First-principles data

DFT (LDA) run on AlBN2 (P3m1), (11-20) surface, 7.1 Å film finished: conduction band minimum below the vacuum level = 2.8 eV
vdW-DF-cx run on Ni3Al4 (No. 12), (001) facet, 4.5 Å film finished: WF = 4.2 eV
r²SCAN+D3(BJ) run on beta-gallium(II) sulfide, two-dimensional structure, 4 layers finished: ionization potential = 5.9 eV [experimental value: GaS (P63/mmc): ionisation energy 6.5 eV (ultraviolet photoemission in ultrahigh vacuum)]
WC run on Li2SiGeO5 (No. 9) finished: m_e* = 0.57 m_0
DFT (LDA) run on PdSn4 (Ccce) finished: atomic volume = 23 Å³ per atom [experimental value: volume 23.55 Å³/atom (diffraction)]
HSEsol run on rock-salt strontium sulfide (No. 225), (001) facet, 8.9 Å film finished: ionization potential = 5.2 eV
DFT-PBEsol run on Sn2CdZnO4 (No. 123) finished: calculated band-gap energy = 0.0 eV
MACE-MPA-0 (machine-learned potential) run on GeSiO4 (No. 113) finished: atomic volume = 9 Å³ per atom